Calculated properties

Formula & Space group & Case & Method & Remark & Result & experimental value \\
\hline
ZrHfTiO & Immm & - & HSEsol & - & computed band gap Eg 0.00 eV & - \\
AlCaGa₂Zn & F222, no. 22 & - & DFT (LDA) & - & N(E) within ~0.4 eV of EF 0.208 states/eV per atom & - \\
IrPtAg2Cu6 & Pm & - & r2SCAN+rVV10 & - & atomic volume 13.3 Å^3/atom & - \\
CuPt-ordered AsGa₂Sb & R3m, no. 160 & +3% biaxial strain in the (0001) plane & TASK & - & computed band gap Eg 0.17 eV & unstrained GaAs0.5Sb0.5 (alloy, F-43m): band gap = 0.81 eV \\
PtS₂SeSn & C2/m, no. 12 & -0.75% biaxial strain in the (010) plane & hybrid DFT (HSE06) & - & computed band gap Eg 2.01 eV & - \\
NbSe₄Ti & P2/m, no. 10 & - & DFT (LDA) & - & computed band gap Eg 0.00 eV & - \\
I₆MgPb₂ & C2/m, no. 12 & +1.5% uniaxial strain along [010] & HSE06+D3(BJ) & - & atomic volume 38.2 Å^3/atom & - \\
chalcopyrite cadmium germanium diarsenide & - & - & DFT-PBEsol & - & atomic volume 25.0 Å^3/atom & - \\
La2ZrScGe2 & Immm & at 8 GPa & DFT-PBEsol & without LO-TO splitting & highest phonon wavenumber at q = 0 (without LO–TO splitting) 275 cm^-1 & - \\
BiO₂Sc₂ & I4/mmm, no. 139 & - & PBEsol+SOC & - & N(E) within ~0.2 eV of EF 0.123 states/eV per atom & - \\
CaGeLa₂O & P4/mmm, no. 123 & - & SevenNet-l3i5 (machine-learned potential) & - & elastic modulus C44 29.70 GPa; Poisson's ratio (Voigt–Reuss–Hill average) 0.323; polycrystalline longitudinal sound velocity 4.051 km s⁻¹; transverse elastic wave velocity in the polycrystal 2.072 km s⁻¹; Debye temperature ΘD from the average sound velocity 239.5 K & - \\
InN₂Sc & Pmmm, no. 47 & - & DFT (r2SCAN) & - & ΔHf -1.06 eV atom⁻¹ & - \\
Co₂CuNi₃ & P-3m1, no. 164 & - & PET-OMat-S (machine-learned potential) & doubtful: the cell is unstable against strain in DFT & elastic modulus C11 299.6 GPa; elastic modulus C12 156.3 GPa; elastic modulus C13 92.65 GPa; elastic modulus C33 360.5 GPa; elastic modulus C44 17.52 GPa & - \\
AgLaMgNa & F-43m, no. 216 & - & N12-SX & - & N(E) within ~0.2 eV of EF 0.826 states/eV per atom; Fermi velocity averaged over the Fermi surface 4.252 10⁵ m/s & - \\
GaAsS4 & I-4 & at 4.5 GPa & DFT-PBEsol & - & computed band gap Eg 0.90 eV & - \\
ScLiGaAl & Pmmm & - & DFT-PBEsol & - & atomic volume 16.8 Å^3/atom & - \\
BaGa₃Ru & I4mm, no. 107 & - & DFT-PBEsol & - & wavenumber of the lowest-lying optical phonon at the Brillouin zone centre (negative if imaginary) 74.58 cm^-1 & - \\
CMoNTa & Pmn2₁, no. 31 & - & DFT (r2SCAN) & - & electron-phonon interaction constant lambda 0.503; electronic mean free path ℓ at 300 K 4.809 nm & - \\
Al₃Cu₂Mn & Cmmm, no. 65 & - & DFT-PBEsol & - & atomic volume 12.6 Å^3/atom & - \\
Au₅Sr & F-43m, no. 216 & - & hybrid DFT (HSE06) & doubtful & N(E) within ~0.2 eV of EF 0.297 states/eV per atom & - \\
Ba₂O₆TaTi & Fm-3m, no. 225 & - & MACE-MPA-0 (machine-learned potential) & - & polycrystalline longitudinal sound velocity 6.101 km s⁻¹; transverse elastic wave velocity in the polycrystal 3.465 km s⁻¹; Debye temperature ΘD from the average sound velocity 478.6 K & - \\
Ge₄MoV & C2/m, no. 12 & - & hybrid DFT (HSE06) & - & ΔHf -0.15 eV atom⁻¹ & - \\
F₆LuRh & R-3, no. 148 & - & r2SCAN-L & - & computed lowest direct band-gap energy E_dir 2.267 eV & - \\
AgIn₂Sn & P4mm, no. 99 & - & hybrid DFT (HSE06) & - & bulk elastic modulus 47 GPa & - \\
magnesium germanium diarsenide (MgGeAs₂) & Pna2₁, no. 33 & - & PET-OMat-S (machine-learned potential) & - & bulk elastic modulus 51 GPa & - \\
Ba₃Ga₃Ge₂O₁₄Sb & P321, no. 150 & - & SG4 & - & computed lowest direct band-gap energy E_dir 3.305 eV & - \\
Au₂K₆SSe₃ & R3, no. 146 & - & DFT-PBEsol & - & bulk elastic modulus 19 GPa & - \\
O₂Se₂SnSr₂ & C2/m, no. 12 & - & DD-PBE0 & - & computed band gap Eg 2.99 eV & - \\
Ba₂Bi₂O₂Se₃ & C2/m, no. 12 & - & optB86b-vdW & - & computed band gap Eg 1.36 eV & - \\
dititanium nitride (Ti₂N) & P-3m1, no. 164 & - & MACE-MPA-0 (machine-learned potential) & - & atomic volume 12.4 Å^3/atom & Ti2N (I41/amd): volume = 12.58 Å³/atom (diffraction) \\
ScZrTaO6 & P42nm & - & DFT (LDA) & - & computed band gap Eg 3.23 eV & - \\
Cd4HgSTe4 & R3m & - & DFT-PBEsol & without LO-TO splitting & highest phonon wavenumber at q = 0 (without LO–TO splitting) 263 cm^-1 & - \\